Simulation summary

Calculations on tetragonal AuIn₂Sn [I4̄m2] with LDA yield a volume of 22 Å³/atom.
With r2SCAN, we obtain for tetragonal BaCdAgGe₂ [I4̄m2] a density of 6.974 g/cm³, a mean distance to the nearest neighbour of 2.825 Å, a lattice constant a of 4.628 Å, a lattice constant c of 11.18 Å and a mean distance from the Cd site to its 4 nearest neighbours of 2.773 Å.
Calculations on Zr3Ti3Zn2Si [P-62m] with PET-OMAD-S (machine-learned potential) yield an energy of formation of -0.4 eV/atom.
With BEEF-vdW, we obtain for ScFBrI [R3m] an energy of formation of -2.3 eV/atom.
With vdW-DF-cx, we obtain for rhombohedral Sr₂SBr₂ [R3̄m] a lowest optical phonon at the zone centre (negative if imaginary) of 57.88 cm⁻¹.
With r2SCAN+D3(BJ), we obtain for zircon-type ZrSiO₄ (ε_biax = +1.5% in the (110) plane) (remark: without LO-TO splitting) a top optical phonon of 998 cm-1. Experimentally, unstrained ZrSiO4 (zircon, tetragonal, I41/amd) has a highest zone-centre phonon of 1008 cm⁻¹ (Raman spectroscopy).
Calculations on NaScS2O8 [P-3m1] with TASK (remark: doubtful) yield a hole mass (harmonic mean over directions) of 4.321 m_e.
Calculations on orthorhombic HfYB₄ [Pmmm] with HSE06 yield a volume of 11 Å³/atom.
Calculations on orthorhombic V₅Mo₃ [Cmmm] with PBEsol yield a volume of 14 Å³/atom.
Calculations on triclinic AsSe₄SF [P1] with rVV10 yield a density of 4.172 g/cm³, a mean distance to the nearest neighbour of 2.199 Å, a lattice constant a of 4.098 Å, a lattice constant b of 4.950 Å, a lattice constant c of 9.061 Å and a mean distance from S to its nearest neighbour of 2.264 Å.
With PBEsol, we obtain for tetragonal Zr₂AuCd [P4mm] a bulk modulus of 121 GPa.
Calculations on tetragonal AgAlSiTe₄ [I4̄] with TPSS (remark: doubtful: it includes the strain energy of another functional's geometry) yield an energy of formation of -0.2 eV/atom.
With PBEsol, we obtain for cubic MgTaIr₂ [Fm3̄m] a volume of 15 Å³/atom.
With PBEsol, we obtain for rhombohedral RbInO₂ [R3m] a bulk modulus of 92 GPa.
With SevenNet-l3i5 (machine-learned potential), we obtain for tetragonal SrAu₄ZnIn [I4̄m2] a bulk modulus of 79 GPa.
Calculations on rhombohedral NaAuICl [R3m] with GW (G₀W₀@HSE06) yield a calculated smallest direct gap of 5.470 eV.
Calculations on chalcopyrite zinc germanium arsenide (ε_biax = +3.6% in the (001) plane) with PET-OMAD-S (machine-learned potential) (remark: without LO-TO splitting) yield a top optical phonon of 256 cm-1. Experimentally, unstrained ZnGeAs2 (I-42d) has a highest zone-centre phonon of 276 cm⁻¹ (room-temperature micro-Raman).
With rigid-ion Morse (force field), we obtain for HP-clinoenstatite magnesium metasilicate (at a pressure of 8 GPa) a lowest optical phonon at the zone centre (negative if imaginary) of 172.6 cm⁻¹.
Calculations on hexagonal InGaYP₃ [P6₃mc] with HSE06 yield a calculated band gap of 1.4 eV.
With HSE12, we obtain for GaAl3N4 [C2/m] (-3% biaxial strain in the (001) plane) a calculated smallest direct gap of 5.995 eV. Experimentally, GaAl3N4 (alloy, P63mc) has a band gap of 5.2 eV (film, doped, 295 K, photoluminescence).
With HSE06, we obtain for tetragonal CaPt₃B [P4mm] a volume of 16 Å³/atom.
With MACE-MPA-0 (machine-learned potential), we obtain for MgInSc2Ni [Cmcm] an elastic Debye temperature of 306.5 K.
With AM05, we obtain for rhombohedral LaAuGa₂ [R3̄m] (ε_biax = +3% in the (0001) plane) a volume of 22 Å³/atom.
Calculations on trigonal CaRhPtO₆ [P312] with PBEsol yield a lowest optical phonon at the zone centre (negative if imaginary) of 154.0 cm⁻¹.